Relaxed structures from a DFT study of In on Sn's site in SnO2 (P42/mnm)

They can include metastable forms and reference structures, such as a clean host or a free molecule. Learned potentials proposed many of the starting structures, and made any amorphous part.

A periodic cell (InO48Sn23, charge +1), relaxed in HSE06 with forces of up to 0.27 eV/Å left:
72
Lattice="9.5187 0 0 0 9.5187 0 0 0 9.6027" pbc="T T T"
In 9.342 0.174 0.002
O 3.834 0.908 1.595
Sn 2.393 2.383 1.589
Sn 7.118 2.396 1.612
O 0.935 3.844 1.594
O 5.685 3.834 1.615
O 3.872 5.639 1.589
O 8.602 5.676 1.595
Sn 2.468 7.047 1.596
Sn 7.132 7.122 1.589
O 0.947 8.571 1.647
O 5.674 8.583 1.594
O 8.542 0.967 1.718
Sn 4.763 0.003 3.196
O 1.464 1.426 3.183
O 6.177 1.485 3.211
O 3.297 3.296 3.198
O 8.034 3.333 3.211
Sn 4.758 4.757 3.211
Sn 9.512 4.752 3.196
O 1.449 6.231 3.181
O 6.216 6.221 3.198
O 8.092 8.047 3.183
O 3.287 8.062 3.181
Sn 9.441 0.073 3.252
O 3.815 0.89 4.797
O 8.537 0.973 4.795
Sn 2.39 2.368 4.796
Sn 7.094 2.42 4.799
O 0.926 3.825 4.797
O 5.66 3.858 4.798
O 3.814 5.698 4.793
O 8.621 5.696 4.797
Sn 7.146 7.125 4.796
Sn 2.355 7.159 4.795
O 0.89 8.628 4.795
O 5.692 8.592 4.797
Sn 9.448 0.068 6.337
Sn 4.762 0.001 6.397
O 1.463 1.426 6.409
O 6.176 1.483 6.386
O 3.297 3.295 6.398
O 8.035 3.334 6.386
Sn 4.755 4.761 6.379
Sn 9.514 4.753 6.397
O 1.452 6.231 6.411
O 6.217 6.221 6.398
O 8.092 8.049 6.409
O 3.286 8.059 6.411
O 8.547 0.964 7.877
O 3.833 0.907 7.998
Sn 2.391 2.38 8.007
Sn 7.118 2.397 7.978
O 0.933 3.842 8
O 5.683 3.835 7.978
O 3.876 5.636 8.008
O 8.604 5.678 7.998
Sn 2.47 7.043 7.998
Sn 7.135 7.124 8.007
O 0.947 8.572 7.95
O 5.676 8.585 8
Sn 4.766 0.008 9.598
O 1.498 1.445 9.601
O 6.233 1.451 9.595
O 3.324 3.301 9.597
O 8.067 3.277 9.595
Sn 4.807 4.708 9.602
Sn 9.506 4.749 9.598
O 1.45 6.241 9.599
O 6.21 6.194 9.597
O 8.073 8.014 9.6
O 3.277 8.061 9.599

A periodic cell (InO48Sn23, charge +1, net moment 2 μB), relaxed in DD-RSH-CAM:
72
Lattice="9.5187 0 0 0 9.5187 0 0 0 9.6027" pbc="T T T"
O 3.833 0.905 1.594
Sn 2.391 2.387 1.588
Sn 7.115 2.4 1.616
O 0.928 3.845 1.596
O 5.683 3.833 1.614
O 3.882 5.631 1.586
O 8.608 5.68 1.594
Sn 2.48 7.035 1.596
Sn 7.128 7.124 1.587
O 0.945 8.571 1.646
O 5.671 8.588 1.597
O 8.546 0.966 1.72
O 1.46 1.43 3.182
O 6.18 1.485 3.211
O 3.297 3.291 3.2
O 8.031 3.333 3.211
Sn 4.759 4.756 3.209
Sn 9.516 4.755 3.197
O 1.461 6.229 3.181
O 6.223 6.219 3.2
O 3.287 8.053 3.181
O 8.086 8.053 3.182
Sn 4.76 9.517 3.197
Sn 9.442 0.072 3.262
O 3.817 0.892 4.797
O 8.537 0.976 4.8
Sn 2.382 2.368 4.797
Sn 7.09 2.425 4.798
O 0.919 3.827 4.797
O 5.655 3.861 4.797
O 3.823 5.691 4.796
O 8.621 5.696 4.796
Sn 7.147 7.133 4.797
Sn 2.357 7.159 4.796
O 0.884 8.632 4.799
O 5.689 8.597 4.797
Sn 9.443 0.071 6.335
O 1.459 1.43 6.41
O 6.179 1.486 6.383
O 3.297 3.291 6.395
O 8.03 3.334 6.383
Sn 4.758 4.757 6.385
Sn 9.515 4.754 6.396
O 1.461 6.228 6.412
O 6.223 6.219 6.395
O 3.288 8.052 6.412
O 8.086 8.054 6.41
Sn 4.761 9.517 6.396
O 8.546 0.967 7.872
O 0.946 8.57 7.949
O 3.832 0.905 8
Sn 2.388 2.385 8.005
Sn 7.115 2.399 7.977
O 0.928 3.845 7.998
O 5.684 3.833 7.979
O 3.881 5.633 8.007
O 8.608 5.681 8
Sn 2.479 7.035 7.998
Sn 7.13 7.127 8.005
O 5.671 8.588 7.998
Sn 4.766 0.004 9.598
In 9.329 0.186 9.597
O 1.494 1.458 9.6
O 6.239 1.452 9.598
O 3.325 3.3 9.597
O 8.064 3.274 9.599
Sn 4.811 4.704 9.597
Sn 9.51 4.748 9.598
O 1.466 6.231 9.599
O 6.214 6.192 9.597
O 3.284 8.047 9.599
O 8.058 8.02 9.6
